Computed values

1. tetragonal LaIr2Ga2(100) (P4/nmm), 6.4 Å film: PET-OMAD-S (machine-learned potential) surface formation energy 1.4 J/m^2
2. tetragonal RhPt3Cu12 (P4/mmm): PET-MAD-S 1.6 (machine-learned potential) isotropic shear modulus μ (Hill approximation) 69.86 GPa, VRH-averaged elastic modulus E 183.8 GPa, single-crystal elastic constant C11 220.6 GPa, single-crystal elastic constant C12 137.9 GPa, single-crystal elastic constant C13 139.1 GPa, single-crystal elastic constant C33 218.0 GPa
3. orthorhombic SrPd2Al(010) (Pmmn), 13.7 Å film: r²SCAN surface formation energy 1.1 J/m^2
4. MnCoGe (Cmcm): r²SCAN net spin moment 1.4 μB per atom [experimental value: MnCoGe (orthorhombic TiNiSi-type, Pnma): saturation moment per atom 1.287 μB (literature measurement)]
5. tetragonal Mo4AlS8(001) (I-4m2), 9.7 Å film: HISS (remark: doubtful: the cells may be in different spin or electronic states, so their differences needn't come from the stated change) computed band gap E_g 1.1 eV
6. monoclinic MgCu2SiSSe3 (Cm): PBEsol (remark: doubtful) static relative permittivity 10
7. titanium trialuminide (TiAl3), thin film exposing the (111) face, about 9 Å thick: r²SCAN-L DOS within ~0.2 eV of E_F 0.389 states/eV per atom
8. rhombohedral Ca2Pd3Ag (R-3m), neutral Ag on the Pd site (Ag_Pd), 24-atom cell: PBEsol DOS within ~0.4 eV of E_F 0.403 states/eV per atom
9. rhombohedral Rh2Co4Pt(11-20) (R3m), 5.2 Å film: PBEsol computed band gap E_g 0.0 eV
10. triclinic Ta10Nb3(010) (P-1), 16.2 Å film: r²SCAN+SOC work function 3.9 eV
11. trigonal HfZrBiSb(11-20) (P-3m1), 6.2 Å film: PBEsol work function 4.1 eV
12. tetragonal La2AuCu2 (P4/mbm), Co on the Cu site (Co_Cu), 1 in 12: HSE06 DOS within ~0.4 eV of E_F 0.601 states/eV per atom
13. orthorhombic Ta2NbVO10 (Amm2), Mo on the Ta site (Mo_Ta) (site 1 of 2), 1 in 4: PBEsol substitution energy 3.0 eV
14. monoclinic In2Ga2SnO8 (C2/m), neutral In on the Ga site (In_Ga), 39-atom cell: SCAN0 computed largest eigenvalue gap in the neighborhood of the Fermi level 4.340 eV, computed HOMO-LUMO gap 4.340 eV
15. hexagonal LaNiGa(11-20) (P63/mmc), 6.4 Å film: PBEsol DOS within ~0.2 eV of E_F 0.990 states/eV per atom
16. rhombohedral CsCrTe2 (R-3m), neutral missing Te atom (v_Te), 28-atom cell: PBEsol M_tot per cell 23 μB, largest on-site spin moment 3.458 μB